{"compound": "Pd5GaSe", "space_group": "P4/mmm", "method": "r2SCAN meta-GGA", "volume [Å³ per atom]": 15.8}
{"compound": "CuInPbTe3Se", "space_group": "P1", "system": "on the lattice of CuInSnTe3Se", "method": "HSE06 hybrid DFT", "remark": "doubtful", "calculated smallest direct gap [eV]": 0.387}
{"compound": "MgMoS4", "space_group": "P2/c", "method": "DFT (PBEsol)", "calculated band gap [eV]": 0.00}
{"compound": "Ga2AlB3N2P4", "space_group": "Cm", "system": "+1.5% biaxial strain in the (001) plane, other dimensions held", "method": "HSE06 hybrid DFT", "calculated smallest direct gap [eV]": 1.010, "energy relative to the unstrained cell [meV/atom]": 6.375, "mean in-plane stress, positive in tension [GPa]": 5.044}
{"compound": "YNiSi", "space_group": "P-6m2", "system": "on the lattice of YAuSi", "method": "DFT (PBEsol)", "net moment [μB per atom]": 0.00}
{"compound": "BeTe", "space_group": "F-43m", "method": "r2SCAN meta-GGA", "remark": "without LO-TO splitting", "top optical phonon [cm⁻¹]": 456, "observed": "BeTe (F-43m): highest zone-centre phonon = 461 cm⁻¹ (film, Raman scattering)"}
{"compound": "In3Zn2Sn", "space_group": "P4/mmm", "method": "DFT (PBEsol)", "bulk modulus [GPa]": 52}
{"compound": "stannite-type Cu2ZnSnS4", "system": "+0.75% uniaxial strain along [100]", "method": "DFT (PBEsol)", "lowest optical phonon at the zone centre (negative if imaginary) [cm⁻¹]": 72.68}
{"compound": "Ru7Ir", "space_group": "P-6m2", "method": "DFT (PBEsol)", "density of states within about 0.2 eV of the Fermi level [states/eV per atom]": 0.753, "shear modulus (Hill average) [GPa]": 210.2, "Young's modulus (Hill average) [GPa]": 526.6, "elastic constant C11 [GPa]": 634.7, "elastic constant C12 [GPa]": 211.9, "elastic constant C13 [GPa]": 198.6}
{"compound": "CuAu-I-type MnNi", "method": "LDA (VWN)", "density of states within about 0.4 eV of the Fermi level [states/eV per atom]": 1.060, "largest spin moment on one atom [μB]": 2.943}
{"compound": "ScZnAsO", "space_group": "R-3m", "method": "HSE06 hybrid DFT", "density [g/cm³]": 5.311, "mean distance to the nearest neighbour [Å]": 2.208, "lattice constant a [Å]": 3.837, "lattice constant c [Å]": 29.61, "mean distance from the Sc site to its 4 nearest neighbours [Å]": 2.197}
{"compound": "ScGaAlN3", "space_group": "I4mm", "method": "SCAN", "remark": "doubtful: it includes the strain energy of another functional's geometry", "energy of formation [eV per atom]": -1.21}
{"compound": "Cs4H4S2TeSe", "space_group": "Cm", "method": "HSE06 hybrid DFT", "highest zone-centre vibration of the computed cell [cm⁻¹]": 2680, "energy of mixing from Cs2H2SSe and Cs2H2STe in the Pm structure [meV/atom]": 1.325}
{"compound": "alpha-Sn", "method": "PET-OMAD-S (machine-learned potential)", "volume [Å³ per atom]": 34.8, "observed": "volume = 34.19 Å³/atom (diffraction)"}
{"compound": "Pt2Mo-type MoNi2", "space_group": "Immm", "system": "-1.5% biaxial strain in the (001) plane", "method": "PET-OMAD-S (machine-learned potential)", "lowest optical phonon at the zone centre (negative if imaginary) [cm⁻¹]": 179.9}
{"compound": "K2ZnGeO4", "space_group": "I-4", "method": "DD-r²SCANH", "calculated smallest direct gap [eV]": 6.609}
{"compound": "SrPb5S6", "space_group": "C2/m", "method": "r2SCAN meta-GGA", "remark": "without LO-TO splitting", "top optical phonon [cm⁻¹]": 238}
{"compound": "Ag2GaBTe2Se2", "space_group": "C2", "method": "DFT (PBEsol)", "mean electron mass [electron masses]": 0.09}
{"compound": "ZnAlBiS", "space_group": "R3m", "method": "r2SCAN meta-GGA", "density [g/cm³]": 5.349, "mean distance to the nearest neighbour [Å]": 2.444, "lattice constant a [Å]": 4.218, "lattice constant c [Å]": 20.15, "mean distance from the Bi site to its 4 nearest neighbours [Å]": 2.653}
{"compound": "Pb3ZnSTe2Se", "space_group": "Pm", "system": "+2.4% uniaxial strain along [001], other dimensions held", "method": "HSE06 hybrid DFT", "calculated band gap [eV]": 1.33}
{"compound": "CoNiPd", "space_group": "Imm2", "method": "EAM (force field)", "remark": "without LO-TO splitting", "top optical phonon [cm⁻¹]": 245}
{"compound": "TiMo7", "space_group": "P4/mmm", "system": "-2% biaxial strain in the (001) plane", "method": "r2SCAN meta-GGA", "density of states within about 0.2 eV of the Fermi level [states/eV per atom]": 0.477, "energy relative to the unstrained cell [meV/atom]": 20.27, "mean in-plane stress, positive in tension [GPa]": -10.83}
{"compound": "K3RbLi2Bi2", "space_group": "Pm", "method": "HSE06 hybrid DFT", "highest zone-centre vibration of the computed cell [cm⁻¹]": 420.4, "energy of mixing from Rb2LiBi and K2LiBi in the Cmcm structure [meV/atom]": 2.380}
{"compound": "Ba2OsBiO6", "space_group": "R-3", "system": "+1.5% uniaxial strain along [1-100]", "method": "HSE06 hybrid DFT", "remark": "not the ground state", "calculated band gap [eV]": 2.10}
{"compound": "Sr2HfSe4", "space_group": "Pbam", "system": "on the lattice of Sr2HfS4", "method": "DD-RSH-CAM", "calculated band gap [eV]": 1.83}
{"compound": "C11b Cr2Al", "system": "-2% uniaxial strain along [100]", "method": "r2SCAN meta-GGA", "lowest optical phonon at the zone centre (negative if imaginary) [cm⁻¹]": 236.4}
{"compound": "wurtzite GeC", "space_group": "P63mc", "method": "HSE06+BSE", "refractive index at 589 nm with excitons": 2.846}
{"compound": "rocksalt PbSe", "space_group": "Fm-3m", "system": "+2.4% biaxial strain in the (110) plane", "method": "r2SCAN meta-GGA", "volume [Å³ per atom]": 30.4, "observed": "unstrained PbSe (Fm-3m): volume = 28.45 Å³/atom (120 K, diffraction)"}
{"compound": "GeSi3", "space_group": "P-3m1", "method": "GFN1-xTB (tight binding)", "volume [Å³ per atom]": 22.6}
{"compound": "Cu2ZnSnSe3Te", "space_group": "Cm", "system": "+1.2% biaxial strain in the (001) plane", "method": "HSEsol+SOC", "remark": "doubtful", "calculated band gap [eV]": 0.29}
{"compound": "GaAl5P5Sb", "space_group": "P3m1", "method": "r2SCAN meta-GGA", "remark": "doubtful", "lattice thermal conductivity along the c axis at 300 K [W/(m K)]": 13.17}
{"compound": "Fe4Al3Ge", "space_group": "P4/mmm", "method": "PBEsol+SOC", "density of states within about 0.2 eV of the Fermi level [states/eV per atom]": 0.983, "largest spin moment on one atom [μB]": 0.664, "largest orbital moment on one atom, in size [μB]": 0.038}